Formula; Symmetry; expt.; Method; Remark; Cell volume per atom [Å3/atom]
CrFeAs; P4/nmm; -; AM05; doubtful; 12.3
Cd7ZnTe8; P3m1; -; bond-order (force field); -; 33.2
In2SeS; Pmn2_1; -; LDA; -; 23.7
In5P2As2Sb; I-4m2; -; PBEsol; -; 28.3
matlockite-type BaFCl; -; volume = 23.25 Å³/atom (diffraction); PET-MAD-S 1.6 (machine-learned potential); -; 23.5
SnSi2; I4_1/amd; -; LDA; -; 19.1
La2BiGaBr3; P4/mmm; -; r2SCAN; -; 34.0
α-GaPO4; P3121; volume = 12.74 Å³/atom (293 K, diffraction); SevenNet-0 (machine-learned potential); -; 13.7
GeSb2SeTe3; R3m; -; rev-vdW-DF2; -; 29.7
AlSc3N4; C2/m; -; LDA; -; 10.2
Nb3Ta; Fm-3m; -; PET-OMAD-S (machine-learned potential); -; 17.6
wurtzite lithium chloride; -; LiCl (Fm-3m): volume = 17.00 Å³/atom (diffraction); PBE; -; 21.1